| crystal | symmetry | case | functional | remark | result | measured |
|---|---|---|---|---|---|---|
| TiGe2O6 | C2 | - | HSE | - | theoretical electronic band gap 5.8 eV | - |
| NaLiNb2O6 | R3 | - | MACE-MPA-0 (machine-learned potential) | - | mean atomic volume 12 Å^3/atom | - |
| Hg3Zn2S3Se2 | Cm | - | Stillinger-Weber (force field) | - | lowest ω<sub>opt</sub>(Γ) (< 0 if imaginary) 51.37 1/cm | - |
| cubic CsBr | Fm-3m | fixed RbBr cell | GGA-PBEsol | without LO-TO splitting | highest Γ-point phonon frequency 102 1/cm | unstrained CsBr (Pm-3m): highest zone-centre phonon = 76.39 cm⁻¹ (measured phonon dispersion) |
| rhombohedral Cd<sub>8</sub>S<sub>3</sub>Se<sub>5</sub> | R3m | - | LDA | - | theoretical electronic band gap 0.6 eV | - |
| rhombohedral SnSi<sub>4</sub>C<sub>5</sub> | R3m | - | WC | - | electron band mass 0.36 m₀ | - |
| orthorhombic Ta<sub>3</sub>Hf<sub>4</sub>VSi<sub>8</sub> | Pmm2 | - | r2SCAN+D3(BJ) | - | mean atomic volume 16 Å^3/atom | - |
| orthorhombic CoMnCSe | Pmn2<sub>1</sub> | fixed CoMnCTe cell | optB86b-vdW | - | magnetic moment 0.6 μB/atom | - |
| tetragonal CdHg<sub>3</sub>Te<sub>4</sub> | P-4m2 | under +3% shear between [100] and [001] | PET-OMat-S (machine-learned potential) | - | strain energy per atom 2.143 meV/atom; shearing stress (τ) 0.620 GPa | - |
| CsKPdBr4 | Pmmm | - | r2SCAN+SOC | without LO-TO splitting | highest Γ-point phonon frequency 244 1/cm | - |
| orthorhombic YB<sub>3</sub>O<sub>6</sub> | Ibam | (100) in-plane biaxial strain of -2.4% | r²SCAN | - | largest B–ligand distance in the first coordination shell 1.455 Å; out-of-plane strain normal to (100) 1.702 % | - |
| MoReS4 | P-6m2 | at 6 GPa | vdW-DF-C09 | - | theoretical electronic band gap 0.0 eV | - |
| rhombohedral Ga<sub>3</sub>Al<sub>2</sub>As<sub>4</sub>Bi | R3m | - | GGA-PBE | - | formation energy -0.3 eV/atom | - |
| TaNbMo | P3m1 | - | optB88-vdW | - | mean atomic volume 17 Å^3/atom | - |
| hexagonal Y<sub>2</sub>MnP<sub>3</sub> | P6<sub>3</sub>/mmc | - | GGA-PBE | - | theoretical k-mesh bandgap (can be wider than the actual bandgap, values under 0.1 eV given as 0) 0.00 eV | - |
| CdMnO2 | R-3m | +1.2% biaxial strain in the (0001) plane | GGA-PBE | - | average Fermi velocity 2.403 10⁵ m/s; maximum atom-resolved spin moment 4.312 μ_B; strain energy per atom 2.137 meV/atom; ⟨σ<sub>∥</sub>⟩ (tension positive) 2.404 GPa | - |